osbornite (TiN), -3.6% uniaxial strain parallel to [110] by DFT-r2SCAN => cell volume per atom 9.3 Å³ per atom [experiment: unstrained TiN (Fm-3m): volume = 9.51 Å³/atom (diffraction)]
Heusler TiNi<sub>2</sub>Al by EAM (force field) => cell volume per atom 13.9 Å³ per atom
O3-NaRhO<sub>2</sub> by DFT-PBEsol => cell volume per atom 10.7 Å³ per atom [experiment: volume = 10.75 Å³/atom (diffraction)]
ordered Cd<sub>0.5</sub>Zn<sub>0.5</sub>O (P-4m2) by DFT-PBEsol => cell volume per atom 13.9 Å³ per atom
Al<sub>2</sub>Ti (Immm) by DFT-r2SCAN => cell volume per atom 16.1 Å³ per atom [experiment: Al2Ti (Cmmm): volume = 16.09 Å³/atom (diffraction)]
rock-salt TiC (Fm-3m), +1.2% biaxial strain in the (001) plane by DFT-r2SCAN => cell volume per atom 10.3 Å³ per atom [experiment: unstrained TiC (Fm-3m): volume = 10.13 Å³/atom (diffraction)]
ordered Cd<sub>0.5</sub>Hg<sub>0.5</sub>S (P3m1), pressure: 4 GPa by DFT (LDA) => cell volume per atom 23.2 Å³ per atom
YLu<sub>3</sub>Ni<sub>4</sub>Sb<sub>4</sub> (P-43m) by PET-OMAD-S (machine-learned potential) => cell volume per atom 20.1 Å³ per atom
rock-salt BaS (Fm-3m), (111) plane strained biaxially by +1.5% by DFT-r2SCAN => cell volume per atom 33.6 Å³ per atom [experiment: unstrained BaS (Fm-3m): volume = 32.58 Å³/atom (diffraction)]
ordered InAs<sub>0.75</sub>Sb<sub>0.25</sub> (I-42m) by PET-OMAD-S (machine-learned potential) => cell volume per atom 29.7 Å³ per atom
tetragonal rutile SnO<sub>2</sub> by PBEsol+D3 => cell volume per atom 12.4 Å³ per atom [experiment: volume = 11.92 Å³/atom (diffraction)]
2H-SnS<sub>2</sub> (P-3m1), pressure: 3 GPa by PBE+D3(BJ) => cell volume per atom 20.8 Å³ per atom